Calculated properties

PBE predicts that rhombohedral Bi in R-3m (remark: doubtful) has a DOS within ~0.2 eV of EF of 0.053 states/eV per atom.
PET-OMat-S (machine-learned potential) predicts that a neutral S-on-Mo antisite in MoVS3Te in P3m1 (24-atom cell, from the pure elements) (remark: doubtful: it includes the strain energy of another functional's geometry) has an energy of formation of 4.17 eV.
PBEsol predicts that a (110) slab of orthorhombic WTiGe2Si2 in No. 22 (6.2 Å film) has a DOS within ~0.2 eV of EF of 0.577 states/eV per atom.
WC predicts that a (0001) slab of hcp Hf (12.6 Å film) (remark: doubtful: it includes the strain energy of another functional's geometry) has a surface energy σ of 1.84 J/m2.
r²SCAN gives Ba2ZrTiO6 in Fm-3m a lattice parameter a of 8.191 Å, a volumetric mass density of 6.162 g/cm3, a ⟨dNN⟩ of 2.181 Å and an avg. distance from Ba to its 12 NNs of 2.896 Å.
PBEsol predicts that triclinic Zn2Hg3CdTe6 in No. 1 has a mixing enthalpy with respect to Cc Cd2ZnTe3 and Cc Hg2ZnTe3 of 1.317 meV per atom.
PBE predicts that a cadmium substitutional on tin (CdSn) in hexagonal SnNi3 (1 in 6) (remark: doubtful: it includes the strain energy of another functional's geometry) has an energy of substitution of 0.69 eV.
r²SCAN+D3(BJ) predicts that a 2D slab of monoclinic Sn2HfS5Se in No. 8 (1 layer) has a ⟨dNN⟩ of 2.563 Å, a thickness excluding van der Waals radii of 3.120 Å, a lattice parameter a of 3.669 Å and a b-axis lattice constant of 19.19 Å.
GFN1-xTB (tight binding) predicts that a neutral silicon vacancy defect (VSi) (site 2 of 4) in monoclinic CSi4 in No. 12 (30-atom cell) has a DOS within ~0.4 eV of EF of 0.118 states/eV per atom.
LDA+U gives monoclinic TiBr4 in No. 15 a computed widest DOS gap near the Fermi level EF of 1.833 eV and a computed HOMO-LUMO gap of 1.833 eV.
PBE predicts that D0a Ni3Ta has a volume of 12.4 Å³ per atom. When Ni3Ta (Pmmn) is measured, the volume is 12.34 Å³/atom (diffraction).
PBE predicts that a (010) slab of orthorhombic WP2 (11.1 Å film) has an E_vac − EF of 4.91 eV.
PBEsol predicts that a thin film exposing the (100) face of ordered W0.5Mo0.5Si2 (about 8 Å thick ({001} on the underlying tetragonal axes), with As for the outermost Si) has an E_vac − EF of 4.79 eV.
LDA predicts that a neutral molybdenum vacancy defect (VMo) in 2H-MoTe2 (24-atom cell, Te-rich) (remark: doubtful: it includes the strain energy of another functional's geometry) has an energy of formation of 2.53 eV.
PBE+D3(BJ) gives a sheet of GeCr2SiTe6 in R3 (3 layers) a ⟨dNN⟩ of 2.554 Å, a thickness excluding van der Waals radii of 16.76 Å and an avg. interlayer spacing of 6.663 Å.
PBEsol predicts that a (11-20) slab of rhombohedral ordered Mg0.5Zn0.5O in No. 160 (9.7 Å film) has a ⟨dNN⟩ of 1.926 Å, a separation of the film's two opposite outermost atomic planes of 8.104 Å and a minimum atomic pair distance r_min of 1.848 Å.